DFT results

ScLiSe2 (space group Fd-3m) was studied in r2SCAN+rVV10 (remark: without LO-TO splitting), where its highest phonon wavenumber at q = 0 (without LO–TO splitting) equals 334 cm-1.
Within HSE06 hybrid DFT, NbSbO4 (space group C2/c) (remark: without LO-TO splitting) is found to have a highest phonon wavenumber at q = 0 (without LO–TO splitting) of 925 cm-1.
cesium lead trifluoride (CsPbF3) (space group R3c) was studied in r2SCAN meta-GGA (remark: without LO-TO splitting), where its highest phonon wavenumber at q = 0 (without LO–TO splitting) equals 410 cm-1.
Within r2SCAN meta-GGA, LiScC2N4 (space group C2/m) (remark: without LO-TO splitting) is found to have a highest phonon wavenumber at q = 0 (without LO–TO splitting) of 2098 cm-1.
Within r2SCAN meta-GGA, wurtzite ZnTe (space group P63mc) (remark: without LO-TO splitting) is found to have a highest phonon wavenumber at q = 0 (without LO–TO splitting) of 177 cm-1. Experimentally, ZnTe (zinc blende, F-43m) has a highest zone-centre phonon of 177 cm⁻¹ (single crystal, 300 K, off-resonance Raman).
hafnium oxide phosphate (Hf2O(PO4)2) (space group Cmce) was studied in HSE06 hybrid DFT (remark: without LO-TO splitting), where its highest phonon wavenumber at q = 0 (without LO–TO splitting) equals 1315 cm-1.
NaLi2Sb (space group Fm-3m) was studied in r2SCAN+rVV10 (remark: without LO-TO splitting), where its highest phonon wavenumber at q = 0 (without LO–TO splitting) equals 306 cm-1.
AlNaCs2P2 (space group Ibam) was studied in r2SCAN meta-GGA (remark: without LO-TO splitting), where its highest phonon wavenumber at q = 0 (without LO–TO splitting) equals 371 cm-1.
Within r2SCAN meta-GGA, Ag2ThP2 (space group P-3m1) (remark: without LO-TO splitting) is found to have a highest phonon wavenumber at q = 0 (without LO–TO splitting) of 290 cm-1.
Within r2SCAN meta-GGA, scandium(III) selenide (Sc2Se3) (space group R-3) (remark: without LO-TO splitting) is found to have a highest phonon wavenumber at q = 0 (without LO–TO splitting) of 312 cm-1.
Within r2SCAN+rVV10, metavanadic acid (VO2(OH)) (space group Cc) (remark: without LO-TO splitting) is found to have a highest phonon wavenumber at q = 0 (without LO–TO splitting) of 3338 cm-1.
TiAc2Ge2O9 (space group I222) was studied in r2SCAN meta-GGA (remark: without LO-TO splitting), where its highest phonon wavenumber at q = 0 (without LO–TO splitting) equals 723 cm-1.
MgSi2O5 (space group P2/c) was studied in r2SCAN meta-GGA (remark: without LO-TO splitting), where its highest phonon wavenumber at q = 0 (without LO–TO splitting) equals 1210 cm-1.
Within r2SCAN+rVV10, vanadyl arsenate (VO(AsO4)) (space group P4/n) (remark: without LO-TO splitting) is found to have a highest phonon wavenumber at q = 0 (without LO–TO splitting) of 1014 cm-1.
Within r2SCAN meta-GGA, magnesium silicofluoride (MgSiF6) (space group R-3) (remark: without LO-TO splitting) is found to have a highest phonon wavenumber at q = 0 (without LO–TO splitting) of 728 cm-1.
perovskite GaYO3 was studied in r2SCAN meta-GGA (remark: without LO-TO splitting), where its highest phonon wavenumber at q = 0 (without LO–TO splitting) equals 676 cm-1.